Q: What does WC give for orthorhombic CsCNSe(0 1 0) [Pnma] (12.7 Å film)?
A: The calculated min. direct gap is 4.034 eV.

When USiS (P4/nmm) is measured, the volume is 19.59 Å³/atom (diffraction).
Q: What does SevenNet-0 (machine-learned potential) give for tetragonal USiS [P4/nmm]?
A: The cell volume per atom is 18.9 Å^3/atom.

Task: estimate the SevenNet-l3i5 (machine-learned potential) result for orthorhombic In₄GaAs₄Sb(0 1 0) [Imm2] (8.6 Å film).
Answer: surface energy 0.39 J m-2

Q: What does DFT-HSE06 give for the (1 0 0) facet of tetragonal BaPd₂InAl intermetallic [P4/nmm] (4.6 Å film) (remark: doubtful)?
A: The mean density of states in a window of roughly ±0.2 eV centred on E_F is 0.454 states/eV per atom.